Compound	Space group	System	Method	Remark	Result	measured
TaWRh6	P4/mmm	-	PBEsol	-	theoretical electronic band gap 0.0 eV	-
olivine-type lithium cobalt phosphate	-	+3% strain applied along the [010] axis	PBE	-	a-axis length 9.063 angstrom; b 6.534 angstrom; c 4.886 angstrom; volumetric mass density 3.693 g/cm^3; avg. NN distance rNN 1.687 angstrom; shortest Co nearest-neighbour distance 1.985 angstrom	LiCoPO4 (Pnma): a = 10.193, b = 5.919, c = 4.696 Å (298 K, diffraction, on the paper's own axes)
ordered W0.6Mo0.4	C2/m	-	r2SCAN	-	mean atomic volume 16 A^3/atom	-
ordered Sn0.5Ge0.25Si0.25	P-4m2	-0.5% strain applied along the [110] axis	r2SCAN	-	a-axis length 4.289 angstrom; c 6.061 angstrom; volumetric mass density 5.036 g/cm^3; avg. NN distance rNN 2.618 angstrom; shortest Si nearest-neighbour distance 2.611 angstrom; d_max from Si to its first coordination shell 2.611 angstrom	-
CeB5C	P4mm	-	MACE-MPA-0 (machine-learned potential)	-	softest optical mode frequency at q = 0 (negative if unstable) 190.4 cm^-1	-
Tl3Al	P-6m2	under 1 GPa	PW91	-	Fermi-surface average of vF 8.813 10⁵ m/s	-
silver tantalate (AgTaO3)	R-3c	+4.5% strain applied along the [1-100] axis	HSE06@PBE	-	theoretical electronic band gap 3.7 eV	-
lonsdaleite germanium	-	+1.2% biaxial strain parallel to (0001)	HSE06	-	theoretical minimum direct band gap 0.176 eV	-
lead bromide (PbBr2)	Cmce	-0.5% biaxial strain parallel to (001)	LDA	without LO-TO splitting	top zone-centre optical mode 157 cm^-1	-
BaSrCoNiO5	Pmmm	(100)-plane biaxial strain: -4.5%, cell clamped out of plane	SevenNet-l3i5 (machine-learned potential)	-	energy relative to the unstrained structure 44.67 meV/atom; average in-plane stress (tensile positive) -13.00 GPa	-
TaSn3Se8	-	atomically thin sheet, biaxial in-plane strain ε = +2%	PBEsol	-	work function 5.7 eV	-
rock-salt sodium bromide	Fm-3m	+2% strain applied along the [001] axis	SevenNet-0 (machine-learned potential)	without LO-TO splitting	top zone-centre optical mode 125 cm^-1	NaBr (Fm-3m): highest zone-centre phonon 135 cm⁻¹ (film, far-infrared transmission)